Crystal & Symmetry & Case & measured & Method & Remark & Result \\
\hline
cubic Ga$_{2}$PdLi & Fm$\bar{3}$m, no. 225 & - & - & PBE & without LO-TO splitting & highest-frequency Γ mode without LO–TO splitting 335 cm^-1 \\
wurtzite MgSe & - & - & - & PBEsol & - & hole effective mass (harmonic mean over directions) 0.523 m_0 \\
HgZnTe2 & R3m & +2.4% biaxial strain in the (0001) plane, other dimensions held & - & PET-MAD-S 1.6 (machine-learned potential) & - & total energy per atom referenced to zero strain 10.38 meV atom⁻¹; average in-plane normal stress (+ tensile, − compressive) 2.067 GPa \\
Nb2S5 & I4/mmm & - & - & MACE-MPA-0 (machine-learned potential) & - & Voigt–Reuss–Hill shear modulus 11.52 GPa; Hill-averaged Young's modulus 32.05 GPa; C$_{11}$ 69.30 GPa; C$_{12}$ 55.38 GPa; C$_{13}$ 36.23 GPa; C$_{33}$ 56.10 GPa \\
orthorhombic Ge$_{2}$CO$_{6}$ & C222, no. 21 & - & - & PBEsol & - & V/N 13.1 Å³/atom \\
B2 AlFe & - & under biaxial strain of +1.6% in the (001) plane & - & PBE & without LO-TO splitting & highest-frequency Γ mode without LO–TO splitting 339 cm^-1 \\
rhombohedral Co$_{7}$Mo$_{3}$Ti$_{3}$ & R3m, no. 160 & under biaxial strain of +0.75% in the (11$\bar{2}$0) plane & - & r2SCAN+rVV10 & - & V/N 12.5 Å³/atom \\
orthorhombic NiPt$_{2}$Fe & Pmmm, no. 47 & ε_[001] = +1.2%, uniaxial & - & EAM (force field) & - & total energy per atom referenced to zero strain 0.805 meV atom⁻¹; uniaxial stress (tension positive) 1.640 GPa \\
tetragonal ordered CuGa$_{0.5}$Al$_{0.5}$S$_{2}$ & I$\bar{4}$, no. 82 & - & - & PBEsol+D3 & - & formation energy per atom -0.81 eV atom⁻¹ \\
cubic TiBaO$_{3}$ & - & - & volume 12.87 Å³/atom (diffraction) & PBE & - & V/N 13.1 Å³/atom \\
tetragonal Al$_{2}$LuScO$_{6}$ & I$\bar{4}$2m, no. 121 & - & - & PBE & - & average electron effective mass 1.17 m_0 \\
AuSb2 & Pa-3 & - & volume 24.60 Å³/atom (diffraction) & PET-OMAD-S (machine-learned potential) & - & V/N 24.8 Å³/atom \\
monoclinic ordered In$_{0.75}$Ga$_{0.25}$N & Pm, no. 6 & +3% [001]/[010] shear strain & - & r2SCAN+D4 & - & total energy per atom referenced to zero strain 2.579 meV atom⁻¹; shearing stress 1.909 GPa \\
wurtzite AlAs & - & ε_[1$\bar{1}$00] = +1.5%, uniaxial & unstrained AlAs (cubic, F-43m): smallest direct gap 2.95 eV & HSE06 & - & calculated direct gap E$_{g}$,dir 2.398 eV \\
cubic PtTiSi & F$\bar{4}$3m, no. 216 & - & - & PBEsol & - & V/N 16.6 Å³/atom \\
tetragonal ordered Ca$_{0.5}$Sr$_{0.5}$HfO$_{3}$ & P4/mmm, no. 123 & - & - & MACE-MPA-0 (machine-learned potential) & - & lowest zone-centre optic mode frequency (negative when imaginary) -134.6 cm^-1 \\
TaNbCN & Pmm2 & -1% uniaxial strain along [010] & - & PBE & - & longest N bond length in the first coordination shell 2.263 Å; mean transverse normal strain 0.160 % \\
WC-type NbN & P$\bar{6}$m2, no. 187 & - & volume 10.44 Å³/atom (diffraction) & r2SCAN & - & V/N 11.1 Å³/atom \\
orthorhombic RuGe$_{2}$ & Cmce, no. 64 & under biaxial strain of -1% in the (001) plane & - & PBEsol & - & N(E) within ~0.4 eV of E$_{F}$ 0.591 states/eV per atom; total energy per atom referenced to zero strain 1.536 meV atom⁻¹; average in-plane normal stress (+ tensile, − compressive) -1.233 GPa \\
trigonal Al$_{2}$Co & P$\bar{3}$m1, no. 164 & - & - & SevenNet-0 (machine-learned potential) & - & lowest zone-centre optic mode frequency (negative when imaginary) 186.7 cm^-1 \\
orthorhombic CuCoSi$_{2}$ & Pmn2$_{1}$, no. 31 & - & - & PET-OMat-S (machine-learned potential) & doubtful: it relaxed to a cell whose proportions differ from the given one's by over 8% & lowest zone-centre optic mode frequency (negative when imaginary) 132.1 cm^-1 \\
HfGeO4 & P-421m & - & HfGeO4 (I41/a): volume 10.34 Å³/atom (diffraction) & PBE & - & V/N 11.3 Å³/atom \\
orthorhombic ordered Sn$_{0.5}$Ge$_{0.25}$Si$_{0.25}$O$_{2}$ & Imm2, no. 44 & - & - & r2SCAN & - & calculated direct gap E$_{g}$,dir 2.014 eV \\
cubic InMo$_{4}$Se$_{8}$ & F$\bar{4}$3m, no. 216 & ε_[110] = -1.5%, uniaxial & - & PBEsol & - & crystallographic density D$_{x}$ 6.965 g cm⁻³; mean distance to the closest neighbouring atom 2.489 Å; shortest bond length from In to its first coordination sphere 2.528 Å; longest In bond length in the first coordination shell 2.531 Å \\
monoclinic Ti$_{2}$WHfSi$_{4}$ & Pm, no. 6 & - & - & WC & - & N(E) within ~0.2 eV of E$_{F}$ 0.559 states/eV per atom \\
Na2La2Ti3O10 & I4/mmm & - & volume 12.36 Å³/atom (diffraction) & PET-OMat-S (machine-learned potential) & - & V/N 12.7 Å³/atom \\
Ga2AlP3 & P3m1 & - & - & PBE & - & calculated direct gap E$_{g}$,dir 1.760 eV \\
rhombohedral Si$_{2}$CrMo$_{2}$N$_{5}$ & R3m, no. 160 & - & - & PET-OMat-S (machine-learned potential) & not the ground state; without LO-TO splitting & highest-frequency Γ mode without LO–TO splitting 702 cm^-1 \\
trigonal ordered Ge$_{0.2}$Si$_{0.8}$C & P3m1, no. 156 & - & - & HSE06@PBE & - & calculated bandgap 2.56 eV \\
rhombohedral SnPbSTe & R3m, no. 160 & under biaxial strain of -1.5% in the (0001) plane & - & PBEsol & - & total energy per atom referenced to zero strain 2.978 meV atom⁻¹; average in-plane normal stress (+ tensile, − compressive) -1.141 GPa \\
spinel Ti$_{2}$MnO$_{4}$ & - & - & - & PBEsol & - & net magnetization 0.53 μ_B/atom \\
tetragonal WNb$_{4}$Si & P4/mcc, no. 124 & - & - & r2SCAN & - & calculated bandgap 0.00 eV \\